Calculated properties

Compound & Symmetry & Case & Method & Remark & Result & lab value \\
\hline
VNbP2 & Pmc21 & - & DFT-r2SCAN & - & resistivity at 300 K 88.4 μΩ cm & - \\
BiTlSe$_{2}$ & R3m & - & DFT-HSE06 & without LO-TO splitting & top optical phonon 154 cm⁻¹ & - \\
Sn$_{2}$TiS$_{3}$Se$_{3}$ & R3 & - & r²SCAN+D3(BJ) & - & lattice constant a 6.399 Å; lattice constant c 18.08 Å; density 4.806 g/cm³; mean distance to the nearest neighbour 2.524 Å & - \\
SrHfO3 & Cmcm & +3% biaxial strain in the (001) plane, other dimensions held & DD-r²SCANH+SOC & - & calculated smallest direct gap 5.868 eV & SrHfO3 (Pnma): band gap 6.1 eV (film, spectroscopic ellipsometry) \\
NiAs-type MgTe & - & [1-100], [11-20] shear strain component = +1.5% & DFT-PBEsol & - & static permittivity 18.9 & unstrained MgTe (β, wurtzite, P63mc): static permittivity 6.1 \\
Rb2Cd2SSe2 & C2/m & - & DFT-PBEsol & doubtful & static permittivity 13.5 & - \\
CdZn$_{3}$Be$_{2}$Se$_{2}$S$_{2}$Te$_{2}$ & P1 & - & AK13 & - & mean electronic relative permittivity 5.784; long-wavelength refractive index (mean over directions) 2.405 & - \\
ZnTeO$_{4}$ & P2/c & - & DFT-HSE06 & - & volume 11.2 Å³ per atom & - \\
MgZn3O4 & Cmmm & -2.4% uniaxial strain along [100], other dimensions held & PBE0 & - & calculated band gap 3.99 eV & MgZn3O4 (alloy, P63mc): band gap 3.83 eV (film, optical absorption) \\
β-SrCN$_{2}$ & - & - & DFT (LDA) & - & volume 16.4 Å³ per atom & volume 17.12 Å³/atom (293 K, diffraction) \\
Au$_{2}$N$_{2}$C$_{2}$SO & Pm & +1% biaxial strain parallel to (001) & TPSSh & - & calculated smallest direct gap 3.058 eV & - \\
TcNiPdSe6 & P312 & - & DFT-r2SCAN & doubtful: a missing or small moment may come from starting with too little spin, or none & net moment 0.00 μB per atom & - \\